Simulation summary

Formula, Space group, Case, Method, Remark, Result, experiment
cubic NaYRuH₆, F4̄3m, -0.8% equibiaxial strain in (111), PET-OMAD-S (machine-learned potential), -, V/N 9.2 Å³ per atom, -
cubic TaRuNi₄, F4̄3m, -, HISS, "doubtful: the run may have ended in a false, metastable or unconverged electronic or spin state", density of states N(E) averaged over approximately E_F ± 0.2 eV 0.564 states/eV per atom; electron spin polarization in an energy window around E_F -29.80 %; highest spin moment of any atom 1.885 Bohr magnetons, -
MgHfCu4, F-43m, -, optPBE-vdW, -, lowest optical-branch frequency at the BZ center (negative for an imaginary mode) 91.57 1/cm, -
Pt2AgZn, Pmmm, -, DFT (PBEsol), -, V/N 14.9 Å³ per atom, -
Ba3Lu2O6, I4/mmm, -, DFT (PBEsol), -, Debye temperature derived from elastic moduli 302.7 K, -
tetragonal ZrAuGe₂, P4/nmm, -, HSE06 hybrid DFT, -, C44 64.02 GPa; Poisson's ratio from the Hill-averaged bulk and shear moduli 0.291; longitudinal acoustic velocity (polycrystalline average) 4.572 km s⁻¹; polycrystalline shear wave velocity 2.481 km s⁻¹; Debye temperature derived from elastic moduli 314.3 K, -
tetragonal Sr₂H₂BrI, P4mm, -, PBEsol+D3(BJ), -, lowest optical-branch frequency at the BZ center (negative for an imaginary mode) 82.92 1/cm, -
orthorhombic ordered Sc₀.₄Ga₀.₆N, Imm2, lattice fixed to that of Sc₂Al₃N₅, DFT (PBEsol), -, "lowest optical-branch frequency at the BZ center (negative for an imaginary mode) 114.4 1/cm; relative permittivity ε_r (electronic contribution, averaged over directions) 6.392; mean long-wavelength refractive index 2.528", -
KBaSb, P4/nmm, -, r2SCAN meta-GGA, -, ΔE_f -0.89 eV/atom, -
tetragonal SnFCl, P4/nmm, -, DFT (PBEsol), -, V/N 19.0 Å³ per atom, SnFCl (Pnma): volume = 22.59 Å³/atom (diffraction)
rhombohedral ordered Sn₀.₂₅Si₀.₇₅, R3m, -0.8% equibiaxial strain in (0001), PBEsol on HSE06 bands + SOC, doubtful, "isotropically averaged electron mobility μ_e at room temperature 692.2 cm²/(V s); electron mobility μ_n (avg. in strained plane, T = 300 K) 689.4 cm²/(V s)", -
monoclinic Cd₂ScPd₂, C2/m, -, BEEF-vdW, -, ΔE_f -0.52 eV/atom, -